Simulation summary

Crystal & Symmetry & System & experiment & Theory & Mean atomic volume [Å^3/atom] \\
\hline
Cd2Pb2BiAs3 & C2, No. 5 & - & - & DFT-PBEsol & 31.4 \\
CsPt2Se3 & R-3m, No. 166 & - & - & DFT-PBEsol & 28.0 \\
Ba2BiNbO6 & C2/m, No. 12 & -0.8% uniaxial strain parallel to [001] & - & DFT-PBEsol & 15.5 \\
BeO (beryllium oxide) & P42/mnm, No. 136 & +0.5% uniaxial strain parallel to [001] & unstrained BeO (P42/mnm): volume = 6.97 Å³/atom (diffraction) & r2SCAN-L & 7.2 \\
Hf2InC (hafnium indium carbide) & R3m, No. 160 & - & - & DFT (LDA) & 16.7 \\
Ti4ZnInN2 & P-6m2, No. 187 & -1% uniaxial strain parallel to [1-100] & - & DFT-PBEsol & 13.3 \\
Na2AuCoO4 & Cm, No. 8 & +1.5% (100) biaxial strain & - & DFT (r2SCAN) & 14.2 \\
MgZr2Rh & P4mm, No. 99 & +0.5% uniaxial strain parallel to [110] & - & DFT-PBEsol & 19.2 \\
Al2NP & P3m1 & -0.8% biaxial strain in the (11-20) plane & - & PET-OMat-S (machine-learned potential) & 15.1 \\
Ba2HfTaO6 & P4/mmm & - & - & PBEsol+U & 13.9 \\
BaPt2Zn2 & I4/mmm, No. 139 & under an applied pressure of 3 GPa & - & DFT (LDA) & 19.1 \\
K4CdBi2 & R-3m & - & - & PET-OMat-S (machine-learned potential) & 48.7 \\